Simulation summary

Q: What does r2SCAN give for ReW2Ta2 (I4mm)?
A: The average volume per atom is 16.4 A^3/atom.

Task: estimate the SOGGA result for MoZr (P4/nmm).
Answer: average volume per atom 18.2 A^3/atom

Task: estimate the PET-OMat-S (machine-learned potential) result for Ga4PAs3 (Amm2).
Answer: average volume per atom 23.1 A^3/atom

Task: estimate the vdW-DF result for wurtzite CdO (-1% uniaxial strain along [1-100]).
Answer: average volume per atom 17.7 A^3/atom
As measured, unstrained CdO (Fm-3m) has a volume of 12.94 Å³/atom (diffraction).

Q: What does LDA give for SnHg2GeP4 (I-4)?
A: The average volume per atom is 23.3 A^3/atom.

Q: What does PET-OMAD-S (machine-learned potential) give for 2H-Au (started as hcp)?
A: The average volume per atom is 17.0 A^3/atom.
As measured, it has a volume of 17.77 Å³/atom (diffraction).

Task: estimate the PBEsol result for GaAlN2 (P4/mmm) (at 6 GPa).
Answer: average volume per atom 8.7 A^3/atom

Q: What does r2SCAN give for Zn3CdS3Te (P3m1) (+1.5% uniaxial strain along [1-100])?
A: The average volume per atom is 23.3 A^3/atom.

Q: What does HSE03 give for Cu2SiO4 (I-42d) (+1.6% biaxial strain in the (001) plane)?
A: The average volume per atom is 11.4 A^3/atom.

Q: What does r2SCAN give for Sc3La2P4As (Imm2)?
A: The average volume per atom is 22.9 A^3/atom.

Q: What does PBEsol give for YInSi2O7 (C2)?
A: The average volume per atom is 12.4 A^3/atom.

Task: estimate the PET-OMat-S (machine-learned potential) result for SnSiGe2 (P3m1).
Answer: average volume per atom 25.8 A^3/atom